Simulation summary

Within HSE06, Mg5ZnSe2Te4 [P3m1] is found to have a volume per atom of 30.4 Å³ per atom.
Within PBEsol, Mn3FeAl4 [P4/mmm] (+1.5% biaxial strain in the (110) plane) is found to have a volume per atom of 12.4 Å³ per atom.
Within r2SCAN, AgInSnS4 [I-4] is found to have a volume per atom of 25.5 Å³ per atom.
Within PBEsol, Al3As2Sb [I-4m2] is found to have a volume per atom of 24.9 Å³ per atom.
Within PBEsol, Ga5N3As2 [R3m] is found to have a volume per atom of 15.4 Å³ per atom.
Within r2SCAN, NaCdBi [F-43m] is found to have a volume per atom of 29.8 Å³ per atom.
BaCa3Se4 [Cmmm] was studied in PBEsol, where its volume per atom equals 27.8 Å³ per atom.
SrLaAuS3 [Cmcm] was studied in r2SCAN, where its volume per atom equals 24.7 Å³ per atom.
ZrTe2 [R-3m] (under biaxial strain of -0.5% in the (0001) plane) was studied in HSE06+D3(BJ), where its volume per atom equals 28.8 Å³ per atom.
Within vdW-DF2, clausthalite (PbSe) (under biaxial strain of -1.2% in the (110) plane) is found to have a volume per atom of 32.4 Å³ per atom. Experimentally, unstrained PbSe (Fm-3m) has a volume of 28.45 Å³/atom (120 K, diffraction).
Within r2SCAN, RbNa2YCl6 [R3] is found to have a volume per atom of 28.9 Å³ per atom.
Within LDA, PtAu [Pmmn] is found to have a volume per atom of 15.8 Å³ per atom.
WO3 [Im-3] was studied in PET-OMAD-S (machine-learned potential), where its volume per atom equals 13.3 Å³ per atom. In the lab, WO3 (P21/c) shows a volume of 13.24 Å³/atom (diffraction).
Within PBEsol, MnVCo6Ga4 [C2/m] is found to have a volume per atom of 11.4 Å³ per atom.
Within r2SCAN, AuCrSe2 [R3m] is found to have a volume per atom of 21.0 Å³ per atom.
BaZnSi2N4 [I-4] was studied in PBEsol, where its volume per atom equals 12.6 Å³ per atom.